Computed values

Ag2NiGeO4 in Pmm2, +2% biaxial strain in the (001) plane | PBE+U | electronic DOS in a window of about ±0.2 eV centered on the Fermi energy: 0.237 states/eV per atom | spin polarization near the Fermi level: 33.48 % | maximum local spin moment: 1.577 μB
WCu in P4/mmm, -3% biaxial strain in the (001) plane, other dimensions held | r²SCAN | electronic DOS in a window of about ±0.2 eV centered on the Fermi energy: 0.649 states/eV per atom | average Fermi velocity: 5.799 10⁵ m/s
Bi1 C2 Ga1 Sc6 in #123, uniaxial strain ε = +3% along [001] | GGA-PBEsol | electronic DOS in a window of about ±0.2 eV centered on the Fermi energy: 0.523 states/eV per atom | elastic strain energy: 10.25 meV per atom | σ_uniaxial (tensile > 0): 5.974 GPa
Co1 Ru1 in #166, at the lattice parameters of CoFe | GGA-PBE | electronic DOS in a window of about ±0.2 eV centered on the Fermi energy: 1.138 states/eV per atom | average Fermi velocity: 4.745 10⁵ m/s | maximum local spin moment: 0.008 μB
Au1 Co3 in #221, uniaxial strain ε = +1.5% along [111] | GGA-PBEsol | electronic DOS in a window of about ±0.2 eV centered on the Fermi energy: 1.062 states/eV per atom | average Fermi velocity: 3.337 10⁵ m/s | spin polarization near the Fermi level: -74.63 % | maximum local spin moment: 1.794 μB | elastic strain energy: 2.912 meV per atom | σ_uniaxial (tensile > 0): 5.072 GPa
AgAuB2C2 in P-3m1, -2% biaxial strain in the (0001) plane | vdW-DF-cx | electronic DOS in a window of about ±0.2 eV centered on the Fermi energy: 0.246 states/eV per atom
As2 Cl2 Fe1 Nb1 in #187, +2% biaxial (0001) strain at constant perpendicular cell length | vdW-DF-cx | electronic DOS in a window of about ±0.2 eV centered on the Fermi energy: 0.600 states/eV per atom | spin polarization near the Fermi level: 24.05 % | maximum local spin moment: 0.435 μB | direction-averaged in-plane stress σip (positive for tension): 3.032 GPa
C1 N1 Nb2 in #25, ε_biax = -1% in the (100) plane | r²SCAN | electronic DOS in a window of about ±0.2 eV centered on the Fermi energy: 0.509 states/eV per atom | average Fermi velocity: 3.870 10⁵ m/s | elastic strain energy: 4.914 meV per atom | direction-averaged in-plane stress σip (positive for tension): -7.236 GPa
dipotassium hexachlorotungstate in #225, ε_biax = +0.5% in the (001) plane | rev-vdW-DF2 | electronic DOS in a window of about ±0.2 eV centered on the Fermi energy: 1.125 states/eV per atom
ordered ReS0.5Se1.5 in #156, at the lattice parameters of W2SSe3 | PBE+rVV10L | electronic DOS in a window of about ±0.2 eV centered on the Fermi energy: 0.837 states/eV per atom
In2AlAsBi2 in P3m1, at 2 GPa | PBE+D3(BJ) | electronic DOS in a window of about ±0.2 eV centered on the Fermi energy: 0.068 states/eV per atom
fcc cobalt metal | GGA-PBEsol | electronic DOS in a window of about ±0.2 eV centered on the Fermi energy: 1.119 states/eV per atom | average Fermi velocity: 3.872 10⁵ m/s | spin polarization near the Fermi level: -73.21 % | maximum local spin moment: 1.731 μB [experiment: Co (cubic close-packed (fcc), nanocrystalline, Fm-3m): ordered moment 1.8 μB (film, 21.6 nm, for Co, 300 K, SQUID magnetometry)]
YSn3 in Fm-3m, at 1 GPa | LDA | electronic DOS in a window of about ±0.2 eV centered on the Fermi energy: 0.711 states/eV per atom | average Fermi velocity: 6.078 10⁵ m/s
Cd1 Cu2 O4 Sn1 in #99 | GGA-PBE | electronic DOS in a window of about ±0.2 eV centered on the Fermi energy: 0.289 states/eV per atom | spin polarization near the Fermi level: -9.46 % | maximum local spin moment: 0.120 μB
C3 Ge1 Si3 Sn1 in #156, uniaxial strain ε = +1.6% along [11-20] | GFN1-xTB (tight binding) | electronic DOS in a window of about ±0.2 eV centered on the Fermi energy: 0.045 states/eV per atom | elastic strain energy: 2.211 meV per atom | σ_uniaxial (tensile > 0): 3.208 GPa
S1 Se1 Ta1 in #186, at the lattice parameters of ReSSe | LDA | electronic DOS in a window of about ±0.2 eV centered on the Fermi energy: 1.073 states/eV per atom